compound & symmetry & case & functional & calculated bandgap energy [eV] & observed \\
\hline
Li1 Sc1 Se2 & R$\bar{3}$m & - & HSE & 2.02 & - \\
In1 O6 Sb1 Te1 & P312 & - & MS2 & 1.33 & - \\
pseudocubic Si$_3$P$_4$ & P$\bar{4}$3m & biaxially strained by -1.5% in the (110) plane & HSE & 0.88 & - \\
Mg2TiGeO6 & C2/m & - & DD-r2SCANH & 4.68 & - \\
ZrMo2O8 & Pmn21 & +1% uniaxial strain along [001] & HSE & 4.66 & - \\
Sb2AsS2 & C2/m & - & r²SCAN & 0.37 & - \\
CuInS$_2$ (copper indium sulfide) & I$\bar{4}$2d & in the CuInSe$_2$ lattice & r²SCAN & 0.00 & unstrained CuInS2 (chalcopyrite, I-42d): band gap = 1.55 eV (single crystal, 4.2 K, photoluminescence) \\
ZnCN$_2$ (zinc cyanamide) & I$\bar{4}$2d & - & HSE & 4.90 & band gap = 4.32 eV (indirect gap) \\
ordered Zn$_{0.5}$Cd$_{0.5}$Te & Pmc2$_1$ & - & r²SCAN & 1.40 & - \\
Br1 Cl1 Fr1 & C2/m & under 3 GPa & MS2 & 2.64 & - \\
FeCuC5N6O & I4mm & -2.4% biaxial strain in the (001) plane & PBEsol+DMFT & 1.77 & - \\
Ba1 Ru2 Sn1 & R$\bar{3}$m & - & WC & 0.00 & - \\
wurtzite zinc telluride & - & uniaxially strained by +1.5% along [11$\bar{2}$0] & TASK & 2.58 & ZnTe (P63mc): band gap = 2.3 eV (nanostructure, micro-photoluminescence of single nanowires at room temperature) \\
BaMoO4 & I41/amd & - & DD-r2SCANH & 6.98 & BaMoO4 (scheelite, I41/a): optical gap = 4.3 eV (powder, solid-state synthesis at 900 C, crystallite size 154 nm, UV-Vis absorption) \\
Co4 Ru1 Si4 W1 & Cmmm & - & HSE & 0.00 & - \\
Al1 Fe1 Mn1 W1 & F$\bar{4}$3m & - & BEEF-vdW & 0.00 & - \\
Ge1 Nb1 Ni6 & P$\bar{6}$m2 & - & HSE & 0.00 & - \\
ordered TaAs$_{0.5}$P$_{0.5}$ & Pmc2$_1$ & - & HSE & 0.00 & - \\
NiAs-type scandium monotelluride & P6$_3$/mmc & uniaxially strained by +3% along [11$\bar{2}$0] & GGA-PBEsol & 0.00 & - \\
ordered ZnSiP$_{0.5}$As$_{1.5}$ & C2 & under biaxial strain of +3% in the (001) plane, other dimensions fixed & GW (G₀W₀@r2SCAN) & 1.75 & - \\
ordered YAs$_{0.2}$Sb$_{0.8}$ & I4/mmm & - & r²SCAN & 0.00 & - \\
half-Heusler ZrRhSb & - & - & HSE & 1.54 & - \\
Ca1 F6 Re1 & R$\bar{3}$m & in the SrReF$_6$ lattice & HSE & 4.11 & - \\
Be3 Se1 Te3 Zn1 & R3m & - & DD-RSH-CAM & 2.71 & - \\
CaAgAsO4 & Cmcm & - & r2SCANh & 2.76 & - \\
Al2 In1 N1 P2 & Imm2 & - & HSE & 1.77 & - \\
Ag1 Au1 Zr2 & Pmmm & in the Zr$_2$AuZn lattice & HSE & 0.00 & - \\
N$_3$SO$_2$F (fluorosulfuryl azide) & Cc & under 1 GPa & rVV10 & 4.13 & - \\
Cu1 Pb1 Sc1 & F$\bar{4}$3m & in the ScAuPb lattice & HSE & 0.00 & - \\
N3 Ta2 Zr1 & Ima2 & - & revTPSS & 0.00 & - \\
ordered Sn$_{3.5}$Si$_{2.5}$C & R3m & - & HISS & 0.00 & - \\
zinc-blende BeS & F-43m & - & HSE & 4.16 & band gap = 5.5 eV \\